Simulation summary

When rhombohedral TaCr₃S₈ (R3̄m) (up-up-down spin configuration) is calculated with LDA, the DOS within ~0.4 eV of E_F is 0.657 states/eV per atom, the spin polarization near the Fermi level is 19.01 %, the maximum site-projected spin moment is 1.929 μB and the ΔE relative to the FM-initialised state is 29.25 meV per Cr atom.

We ran MACE-MPA-0 (machine-learned potential) on tetragonal RbNa₂AgO₂ (I4/mmm) (cell parameters taken from CsNa₂AgO₂) and found that its Hill shear modulus is 7.04 GPa, its Hill Young's modulus E_H is 19.31 GPa, its C11 is 41.32 GPa, its C12 is 16.84 GPa, its C13 is 21.63 GPa and its C33 is 26.12 GPa.

We ran PBEsol on trigonal Ga₈P₄As₃Sb (P3m1) (+2% [112̄0] uniaxial strain) and found that its energy difference ΔE with respect to the unstrained lattice is 2.983 meV atom⁻¹ and its uniaxial stress σ (positive in tension) is 2.249 GPa.

We ran LDA on NaScS2 (R-3m) (-1.5% uniaxial strain along [11-20]) and found that its calculated band gap E_g is 1.37 eV.

When tetragonal La₂BiAs (P4/mmm) is calculated with MACE-MPA-0 (machine-learned potential) (remark: without LO-TO splitting), the highest Γ-point phonon frequency is 137 cm^-1.

We ran v2-sregTM on cubic CoRu₂Sb (Fm3̄m) and found that its DOS within ~0.2 eV of E_F is 0.639 states/eV per atom, its Fermi-surface average of v_F is 3.096 10⁵ m/s, its spin polarization near the Fermi level is 69.38 % and its maximum site-projected spin moment is 1.720 μB.

We ran PET-MAD-S 1.6 (machine-learned potential) on Zr2Ti2IrCu (P4/mmm) and found that its formation enthalpy is -0.43 eV per atom.

When orthorhombic Rb₄O₈ICl₃ (Imm2) (+1% [010] uniaxial strain) is calculated with r²SCAN, the calculated band gap E_g is 1.93 eV.

When tetragonal Cu₆Fe₂ZrS₈ (P4̄m2) is calculated with r²SCAN (remark: not the ground state), the formation enthalpy is -0.61 eV per atom.

When monoclinic Sr₂Ni₄Mg₃Zn₃ (P2/m) is calculated with HSE06, the calculated band gap E_g is 0.00 eV.

When tetragonal TiRu₃ (I4/mmm) is calculated with HSE06, the bulk elastic modulus is 283 GPa.

We ran PBEsol on tetragonal Co₉B₂Ge₄ (I4̄2m) (+4.5% [001] uniaxial strain) and found that its calculated band gap E_g is 0.00 eV.

When cubic RuSi₂ (Fm3̄m) is calculated with PBEsol, the cell volume per atom is 14.9 Å3/atom.

We ran PET-OMat-S (machine-learned potential) on orthorhombic Fe₅Pt₆Pd (Cmmm) and found that its formation enthalpy is -0.22 eV per atom.

We ran HSE12s on ScZnAlSn (Pmmm) and found that its cell volume per atom is 19.0 Å3/atom.

We ran HSE06+BSE on nitronium nitrate (nitrogen(V) oxide) and found that its E_b (lowest direct exciton) is 1.779 eV.

We ran PBEsol on In2Al4As5Sb (P3m1) (+1% biaxial strain in the (0001) plane, other dimensions held) and found that its orientationally averaged effective hole mass (harmonic average) is 0.182 m_e, its energy difference ΔE with respect to the unstrained lattice is 2.327 meV atom⁻¹ and its mean in-plane stress σ_∥ (positive = tensile) is 1.448 GPa.

We ran WC on zinc-blende mercury(II) selenide (F4̄3m) and found that its cell volume per atom is 29.8 Å3/atom. In experiments on it, the volume is 28.07 Å³/atom (diffraction).

We ran r2SCAN+D3(BJ) on orthorhombic Zr₂I₅Br (Amm2) (cell parameters taken from Zr₂I₅Cl) and found that its average nearest-neighbor distance is 2.832 Å and its mean distance between the bromine site and the 2 closest atoms is 2.693 Å.

We ran Stillinger-Weber (force field) on monoclinic Cd₄ZnSTeSe₃ (C2) (+0.8% [010] uniaxial strain) and found that its cell volume per atom is 27.3 Å3/atom.

We ran WC on ZrAl3-type Pd₃In (I4/mmm) (+1% [001] uniaxial strain) and found that its calculated band gap E_g is 0.00 eV.

When rhombohedral Mg₂CoZn₃ (R3̄m) is calculated with SCAN+rVV10, the DOS within ~0.2 eV of E_F is 0.487 states/eV per atom.

When rhombohedral Rb₂KAu₃Bi₂ (R3̄m) is calculated with MS0, the electron effective mass is 0.36 m_e.

We ran PBEsol on orthorhombic Ga₃PAs₂ (Immm) and found that its cell volume per atom is 17.9 Å3/atom.

We ran PBEsol on rhombohedral ThBi (R3̄m) (+2% [0001] uniaxial strain) and found that its cell volume per atom is 30.0 Å3/atom.

When orthorhombic Pt₂GeSi (Pmc2₁) is calculated with PBEsol, the DOS within ~0.2 eV of E_F is 0.237 states/eV per atom.

When cubic WIr₇ (Fm3̄m) is calculated with GFN1-xTB (tight binding), the frequency of the lowest Γ-point optical mode (negative values denote imaginary frequencies) is 62.20 cm^-1.

When orthorhombic VWB₄ (Pmmm) (-1% [100] uniaxial strain) is calculated with LDA, the DOS within ~0.2 eV of E_F is 0.461 states/eV per atom.

We ran LDA on cubic CoCu (Pm3̄m) and found that its magnetization M is 0.70 Bohr magnetons per atom.

When cubic Pd₃Ge (Fm3̄m) is calculated with r²SCAN, the ρ is 10.96 g/cc, the average nearest-neighbor distance is 2.681 Å, the cell parameter a is 6.192 Å and the mean distance between the germanium site and the 8 closest atoms is 2.681 Å.

When 4H-zinc monosulfide (+1% [0001] uniaxial strain) is calculated with PBEsol, the calculated minimum direct band gap is 2.066 eV. When unstrained ZnS (4H, P63mc) is measured, the band gap is 3.85 eV.

We ran r2SCAN0 on monoclinic Cu₄Cd₂SnSiS₂Se₆ (Cm) (+2% [001] uniaxial strain) and found that its calculated minimum direct band gap is 2.066 eV.